First-principles data

HSE06 gives Ba2InAlO5 (P4/ncc) a magnetic moment of 0.0 μ_B/atom.
r2SCAN+rVV10 gives the (130) surface of Mg3SeS2 (Immm) a VBM depth below vacuum of 5.7 eV.
r2SCAN+rVV10 gives MoHg7As6P6O (111) (P1) (remark: may be polar) a surface energy γ of 0.3 J/m^2.
r2SCAN+rVV10 gives AlB2-type MgB2 (P6/mmm) a bulk elastic modulus of 154 GPa. In the lab, it shows a bulk modulus of 155 GPa (hexagonal MgB2 (AlB2 type), powder, 300 K, synchrotron x-ray diffraction in diamond anvil cell).
r2SCAN+rVV10 gives LiVO2(OH)2 (P1) a ΔE vs. competing phases of 68 meV per atom.
r2SCAN+rVV10 gives Ac3AgS2 (010) (Cmcm) a surface energy γ of 0.8 J/m^2.
r2SCAN+rVV10 gives InSbO4 (I41md) a formation energy per atom of -1.8 eV atom⁻¹.
r2SCAN+rVV10 gives RhPb (P6/mmm) a modulus of rigidity of 60 GPa and a Young's modulus of 157 GPa.
r2SCAN predicts that La5CSb3 (21-30) (P63/mcm) has a surface energy γ of 0.8 J/m^2.
r2SCAN predicts that Co5Au2Al6 (P4/mmm) has a formation energy per atom of -0.5 eV atom⁻¹.
r2SCAN gives LiTl4F5 (I4/m) a stabilisation energy of the self-trapped hole relative to the delocalised hole of 0.58 eV, a STH level depth of 2.02 eV and an activation energy for hole hopping of 0.36 eV.
r2SCAN gives a neutral Sc vacancy in Sc4TeS5 (C2) a M_tot(with vacancy) − M_tot(pristine) of 0.00 μB.
r2SCAN predicts that Zr3FeN (011) (Cmcm) has a surface energy γ of 1.9 J/m^2.
r2SCAN+rVV10 predicts that LiIn2AsSe2 (I-4m2) has a mass per unit volume of 4.89 g/cm3, a ΔE vs. competing phases of 8 meV per atom and a cohesion energy of 3.36 eV atom⁻¹.
r2SCAN predicts that Ba3PbSn4O12 (P4mm) has a bulk elastic modulus of 152 GPa.
r2SCAN predicts that Mg5Ti2Nb2C3O6 (P-3m1) has a formation energy per atom of -2.2 eV atom⁻¹.
r2SCAN predicts that K2Ti3O6 (P21/m) has a magnetic moment of 0.0 μ_B/atom.
r2SCAN+rVV10 predicts that Mg2Sn3Se8 (P4332) has a magnetic moment of 0.0 μ_B/atom.
r2SCAN+U gives BaPbSnF6 (P4/nmm) an average volume per atom of 17 Å3/atom.
r2SCAN predicts that TiMnAl (211) (Imma) has a vacuum work function of 4.1 eV.
PBEsol predicts that the (10-11) surface of HfTiC (P63/mmc) has a surface energy γ of 2.3 J/m^2.
r2SCAN+U predicts that PdCrO4 (C2/c) has a formation energy per atom of -1.2 eV atom⁻¹.
r2SCAN+rVV10 gives Mg2HgSe2 (P3c1) an average volume per atom of 26 Å3/atom.
HSE06 gives Cu2ZnGeO4 (I-42d) a formation energy per atom of -1.2 eV atom⁻¹.
r2SCAN+rVV10 predicts that Y4ScN4F2 (P-3m1) has a modulus of rigidity of 89 GPa and a Young's modulus of 218 GPa.
r2SCAN predicts that TaVO5 (P4/n) has a magnetic moment of 0.0 μ_B/atom.
r2SCAN predicts that Cs2Cu6P5 (I4/mmm) has an average volume per atom of 20 Å3/atom.
HSE06+D3 predicts that CsCuWS4 (I-4) has a formation energy per atom of -0.8 eV atom⁻¹.
r2SCAN+U ΔSCF, scaled to measurement gives ordered LiSr0.75Ca0.25Ga0.75Al0.25N2 (P-1) an estimated energy of the first Ce³⁺ 4f–5d absorption band of 1.84 eV.
r2SCAN+U predicts that Mg7NiMo16O32 (Cmm2) has an average volume per atom of 12 Å3/atom.
PBEsol predicts that SrAgSi (P-6m2) has a mass per unit volume of 5.22 g/cm3, a ΔE vs. competing phases of 83 meV per atom and a Fermi-level density of states of 0.44 per eV per atom.
r2SCAN predicts that the (10-10) surface of Hf2SiC (P63/mmc) has a vacuum work function of 3.9 eV.